Simulation summary

BaPtSO6 (P312) was studied in PBEsol, where its volume equals 13.3 Å³ per atom.
Mn$_{3}$GaN (Pm$\bar{3}$m) was studied in r2SCAN, where its volume equals 12.7 Å³ per atom. In the lab, Mn3GaN (Pm-3m) shows a volume of 11.85 Å³/atom (diffraction).
Within HISS+SOC, CoPtW2P4 (P-3m1) is found to have a volume of 13.7 Å³ per atom.
Within PET-MAD-S 1.6+D3(BJ) (machine-learned potential), Rb$_{4}$SSe (P4/mmm) is found to have a volume of 40.0 Å³ per atom.
Within r2SCAN+D3(BJ), Sc$_{3}$Ru$_{2}$Ga (P4/mmm) is found to have a volume of 16.8 Å³ per atom.
Within HSEsol+SOC, Y$_{2}$Ni$_{2}$Te (P$\bar{6}$m2) (biaxial ε$_{∥}$ = -1%, (0001) plane) is found to have a volume of 21.4 Å³ per atom.
Rb$_{2}$TlGaSe$_{6}$ (Cm) was studied in LDA, where its volume equals 29.0 Å³ per atom.
Ca2RhNiZn (Cm) was studied in HSE06, where its volume equals 19.8 Å³ per atom.
Zr$_{2}$AlC (R3m) was studied in r2SCAN+SOC, where its volume equals 17.4 Å³ per atom.
Within r2SCAN, Cu$_{2}$HgSiS$_{4}$ (Pc) is found to have a volume of 19.3 Å³ per atom.
Within PBEsol, MgYIr$_{2}$Ga$_{2}$ (P$\bar{3}$m1) (biaxial ε$_{∥}$ = -2%, (0001) plane) is found to have a volume of 16.9 Å³ per atom.
MgIn$_{2}$ZrN$_{4}$ (I$\bar{4}$2m) was studied in r2SCAN+D3(BJ)-ATM, where its volume equals 14.8 Å³ per atom.